Simulation summary

[GGA-PBEsol] Zr₃₀BeIn₄Bi₁₈N (P31m): ΔEf = -0.51 eV atom⁻¹
[r²SCAN+rVV10] Mg₄ZnS₅ (P2/m): density ρ = 3.00 g/cm3, E_hull (compound itself excluded from the hull) = 55 meV/atom, atomisation energy per atom = 3.93 eV atom⁻¹
[r²SCAN] Pt₁₇Ge₉ (Amm2), (0 1 5)-oriented surface: γ_surf = 1.37 J m-2
[two-component LDA] delafossite CuCoO2 (R-3m): lifetime of delocalized positrons in the perfect lattice = 128 ps
[HSE] MgCdZn₂Te₄ (I-42m): theoretical direct band gap = 2.24 eV
[r²SCAN] KNaB2Te2O10 (C2), (20-1) surface (remark: perhaps lowered by a distortion): γ_surf = 0.21 J m-2
[the study of a defect (r²SCAN, against HSE06's band edges)] praseodymium orthoaluminate (R-3c), V(O): O vacancy formation energy under O-poor conditions with the Fermi level at mid-gap = -0.82 eV
[r²SCAN, against HSE06's band edges] Be₂B₂O₅ (P2₁), Cuᵢ: donor depth below Ec = 2.85 eV, acceptor charge transition level referenced to the VBM = 7.17 eV, deepest defect transition level, from the nearer of the VBM and CBM = 2.85 eV
[r²SCAN+rVV10 with independent particles and HSE06's gap] Mg₃VS₄ (P-3m1), gap: HSE06, wavelength: 589, thickness: 500: spread of the absorption onset energy E_onset between polarisations = 0.34 eV, optical absorption coefficient α at 589 nm = 0.00 per μm, maximum theoretical power conversion efficiency (PCE) of a solar absorber layer 500 nm thick = 6.4 %, ε∞ (IPA) = 5.27, constringence = 14.4
[r²SCAN] CsCl-type YIr: ΔEf = -0.86 eV atom⁻¹ [lab value: formation enthalpy -132 kJ/mol, or -0.683 eV/atom (powder, direct synthesis calorimetry at 1473 K)]
[r²SCANh] Y8Al16PN23 (Pm): net magnetization = 0.00 μB/atom
[r²SCAN] h-TiAl₂: density ρ = 3.59 g/cm3, E_hull (compound itself excluded from the hull) = -17 meV/atom, atomisation energy per atom = 4.42 eV atom⁻¹, density of states at the Fermi level = 0.36 per eV per atom [lab value: TiAl2 (I41/amd): density 3.512 g/cm³ (X-ray density)]
[r²SCAN] Nb3S5 (P42/n): ΔEf = -1.16 eV atom⁻¹
[r²SCAN] Si₄₀C₃₉ (I-4): ΔEf = -0.24 eV atom⁻¹
[r²SCAN] NaBaSnTaO₆ (P4/nmm), (1 1 0)-oriented surface (remark: may be polar): γ_surf = 1.33 J m-2
[r²SCAN] Hf4Fe4Ge7 (I4/mmm): cell volume per atom = 15.3 Å³/atom
[HSE] Ca₂Cu₆Pt₇AuO₂₄ (P-1): theoretical E_gap = 1.47 eV
[r²SCAN] BaHf3Ti6C6O6 (C2/m): net magnetization = 0.00 μB/atom
[r²SCAN] Cu₂FeGaO₄ (P2/m): K0 = 168 GPa
[r²SCAN+rVV10] smithite (AgAsS₂) (C2/c): ΔEf = -0.12 eV atom⁻¹
[r²SCAN+rVV10] Ba₂In₅As₅ (Pnma): cell volume per atom = 28.3 Å³/atom [lab value: volume 28.03 Å³/atom (293 K, diffraction)]
[r²SCAN] Mg₂RhTe₃ (P6₃/mmc), V(Mg)[0]: change in total cell magnetization due to one vacancy = -2.91 μB
[r²SCAN] TiGe2Si9N16 (Pm): K0 = 233 GPa
[r²SCAN] magnesium hafnate (R3c): density ρ = 7.33 g/cm3, E_hull (compound itself excluded from the hull) = 32 meV/atom, atomisation energy per atom = 6.76 eV atom⁻¹
[r²SCAN] Li₂₉Zn₂O(CN₂)₁₅(NH₂) (P1): K0 = 49 GPa
[HSE] CuC2N3 (Cmcm): theoretical direct band gap = 3.62 eV
[r²SCAN] Ba₃Ru₂O₉ (Cmcm): density ρ = 5.97 g/cm3, E_hull (compound itself excluded from the hull) = 35 meV/atom, atomisation energy per atom = 5.16 eV atom⁻¹
[r²SCAN+U] Ba₄Mn₄(P₂NO₆)(P₂O₇)₃ (P1): ΔEf = -2.69 eV atom⁻¹
[r²SCAN] Ta₄CN₃ (P-6m2): cell volume per atom = 10.9 Å³/atom
[r²SCAN] V₂GeP₃ (Cm): ΔEf = -0.49 eV atom⁻¹
[r²SCAN+rVV10] magnesium selenide (P4/nmm): density ρ = 3.61 g/cm3, E_hull (compound itself excluded from the hull) = 157 meV/atom, atomisation energy per atom = 3.58 eV atom⁻¹ [lab value: MgSe (halite type, Fm-3m): density 4.27 g/cm³; MgSe (phase not stated): cohesive energy 662 kJ/mol (heats of formation)]
[r²SCAN+rVV10] Hf₃CoCu₃Si₂ (P-62m), face: (0 0 1): average surface energy γ_avg of the Wulff particle = 2.29 J m-2, flatness of the equilibrium crystal habit = 1, elongation of the crystal's equilibrium form = 1.08, sphericity of the Wulff shape = 0.96, 5 nm particle formation energy = -0.211 eV atom⁻¹, relative area of the {0001} form in the equilibrium morphology = 4 %